DFT results

Ga3AlPAs3 (R3m), -1% biaxial strain in the (0001) plane; GFN1-xTB (tight binding); V/N 23 Å^3/atom
Pb2TiSnO6 (P4/mmm), at 4 GPa; DFT (PBEsol); V/N 13 Å^3/atom
SiO2 (P6322), -1.5% biaxial strain in the (11-20) plane; Tersoff (force field); V/N 16 Å^3/atom [lab value: unstrained SiO2 (P3221): volume 12.56 Å³/atom (diffraction)]
Ga4P3Sb (#38), +0.5% uniaxial strain along [100]; DFT (PBE); V/N 23 Å^3/atom
nickel chromium platinum oxide NiCr2PtO6 (#65); PBE+U; V/N 11 Å^3/atom
tetragonal CsO2, +2% biaxial strain in the (001) plane; SevenNet-l3i5 (machine-learned potential); V/N 25 Å^3/atom [lab value: unstrained CsO2 (I4/mmm): volume 24.55 Å³/atom (diffraction)]
hafnium tungsten oxide HfWO5 (#6), +1.5% biaxial strain in the (100) plane; CHGNet 0.3.0 (machine-learned potential); V/N 14 Å^3/atom
CrB-type NiB; WC; V/N 8 Å^3/atom [lab value: volume 8.02 Å³/atom (diffraction)]
TiVS2Se2 (P3m1); PBE+D3(BJ); V/N 19 Å^3/atom
GeSi2N4 (#160), at 2.5 GPa; GFN1-xTB (tight binding); V/N 9 Å^3/atom
rubidium lanthanum manganese oxide RbLaMnO3 (#44), at 2 GPa; PET-OMat-S (machine-learned potential) (remark: doubtful: it relaxed to a cell whose proportions differ from the given one's by over 8%); V/N 16 Å^3/atom
WMo3S7Te (#156), +1% biaxial strain in the (0001) plane; PBE+D3(BJ); V/N 18 Å^3/atom
Al; r2SCAN meta-GGA; V/N 16 Å^3/atom [lab value: volume 16.41 Å³/atom (diffraction)]
hafnium zirconium oxide HfZr3O8 (#38), +1.5% uniaxial strain along [100]; DFT (PBEsol); V/N 11 Å^3/atom
scandium aluminum nitride Sc5AlN6 (#12), -2% biaxial strain in the (001) plane; SevenNet-l3i5 (machine-learned potential); V/N 11 Å^3/atom
Ru-Co compound RuCo (#65); PET-OMat-S (machine-learned potential); V/N 13 Å^3/atom
Sb8Te9 (#166); PET-MAD-S 1.6+D3(BJ) (machine-learned potential); V/N 32 Å^3/atom [lab value: volume 31.85 Å³/atom (293 K, diffraction)]
hafnium vanadium tungsten carbide Hf3VWC5 (#160); AM05; V/N 11 Å^3/atom
Mn6AuAlC2 (P4/mmm); r2SCAN meta-GGA (remark: doubtful); V/N 13 Å^3/atom
Ti-Pt-Zn compound Ti2PtZn (#99); MACE-MPA-0 (machine-learned potential); V/N 15 Å^3/atom
CdZnTe2 (I-42d); Stillinger-Weber (force field); V/N 31 Å^3/atom
Hf3S5Se (P3m1); PET-OMat-S+D3(BJ) (machine-learned potential); V/N 22 Å^3/atom
InGaAlP3 (P3m1); DFT (PBE); V/N 23 Å^3/atom
NaMgHBr2 (Pmmm), at 5 GPa; PET-OMat-S (machine-learned potential); V/N 19 Å^3/atom